LaAu4GaAl8 in I4/mmm | DFT-r2SCAN | average volume per atom 18.9 Å³ per atom
Na2YPuO6 in R3 | r²SCAN+U | average volume per atom 13.8 Å³ per atom
UOF4 in R3m | DFT-r2SCAN | average volume per atom 16.2 Å³ per atom [experiment: volume 15.56 Å³/atom (diffraction)]
LiPaO3 in Pnma | DFT-r2SCAN | average volume per atom 10.9 Å³ per atom